orthorhombic In2BiS4 (Imma, orthorhombic) by r2SCAN => volume 26 Å³/atom
Ba2In2O5 (C2/m) by r2SCAN+D3(BJ)-ATM => volume 17 Å³/atom; vs experiment: Ba2In2O5 (Ima2): volume = 16.97 Å³/atom (diffraction)
tetragonal Zn4SeSTe2 (I-4, tetragonal) by PET-MAD-S 1.6+D3(BJ) (machine-learned potential) => volume 24 Å³/atom
orthorhombic AuCu2GaTe4 (Amm2, orthorhombic) by PBEsol => volume 27 Å³/atom
B-Ta2O5 (C2/c) by r2SCAN => volume 12 Å³/atom; vs experiment: Ta2O5 (Pmmm): volume = 12.73 Å³/atom (diffraction)
monoclinic MgCdZnTe3 (Cm, monoclinic) by PET-OMat-S (machine-learned potential) => volume 33 Å³/atom
Be2Ag4SiGeTe8 (Amm2) by BEEF-vdW => volume 30 Å³/atom
tetragonal MgLaZnIn2 (I-4m2, tetragonal) by r2SCAN+rVV10 => volume 24 Å³/atom
tetragonal GaAl4N5 (I4/m, tetragonal) by HSE06 => volume 8 Å³/atom
trigonal SrAu2AgZn2 (P-3m1, trigonal) by r2SCAN+D4 => volume 20 Å³/atom
Sc2ZrCo3 (P4/mmm) by r2SCAN => volume 16 Å³/atom
tetragonal RbAgC2 (P4/mmm, tetragonal) by PBEsol => volume 26 Å³/atom
FeCo3Ni8 (P-31m) by MEAM (force field) => volume 11 Å³/atom
zircon-type ScAsO4 (I41/amd) by PBEsol => volume 12 Å³/atom
tetragonal LaLuO2Te (I4mm, tetragonal) by B3PW91 => volume 20 Å³/atom
cubic MnRu2Sn (Fm-3m, cubic) by r2SCAN (remark: not the ground state) => volume 15 Å³/atom
orthorhombic TiVO4 (Pmma, orthorhombic) by MACE-MPA-0 (machine-learned potential) => volume 12 Å³/atom
tetragonal Zr4Cu3 (I4/mmm, tetragonal) by MACE-MPA-0 (machine-learned potential) => volume 18 Å³/atom
Al2PSb (Pmc21) by HSE06 => volume 25 Å³/atom
La3AgO6 (P2/m) by PBEsol => volume 15 Å³/atom
tetragonal YScInN3 (P4/nmm, tetragonal) by r2SCAN => volume 13 Å³/atom
tetragonal Mg2NbPd3 (P4/mmm, tetragonal) by PBEsol => volume 16 Å³/atom
tetragonal Zr2AuZn (P4/mmm, tetragonal) by PBEsol => volume 18 Å³/atom
orthorhombic GdPd2GaSi2 (Cmmm, orthorhombic) by PBEsol => volume 16 Å³/atom